* scandium tantalum niobium oxide Sc2TaNbO8 [Cmmm]: MACE-MPA-0 (machine-learned potential) mean atomic volume 12.2 Å3/atom
* W3Ge2Si4 [Fmm2]: DFT-PBE mean atomic volume 14.3 Å3/atom
* KNaSe [F-43m]: PET-OMAD-S (machine-learned potential) mean atomic volume 31.7 Å3/atom [experiment: KNaSe (Pnma): volume = 28.00 Å³/atom (diffraction)]
* NiIrCoRuSi8 [Pmm2]: DFT (r2SCAN) mean atomic volume 13.8 Å3/atom
* fcc Ni: DFT-PBE mean atomic volume 10.9 Å3/atom [experiment: volume = 10.94 Å³/atom (293 K, diffraction)]
* intermetallic SrCa7 [P-6m2]: DFT (r2SCAN) mean atomic volume 45.0 Å3/atom
* L12 In3Y: PET-OMAD-S (machine-learned potential) mean atomic volume 23.8 Å3/atom [experiment: volume = 24.33 Å³/atom (diffraction)]
* hafnium tungsten carbide HfWC2 [P-6m2]: DFT (r2SCAN) mean atomic volume 11.5 Å3/atom
* intermetallic CoNi [Pmmn]: MEAM (force field) mean atomic volume 11.0 Å3/atom
* NbWCr2N2 [P4/nmm]: SevenNet-l3i5 (machine-learned potential) mean atomic volume 11.1 Å3/atom
* sodium sulfide Na2S [Pnma]: PET-OMat-S (machine-learned potential) mean atomic volume 21.8 Å3/atom [experiment: Na2S (Fm-3m): volume = 23.39 Å³/atom (diffraction)]
* Al2GaN2As [P21]: DFT-PBE mean atomic volume 14.2 Å3/atom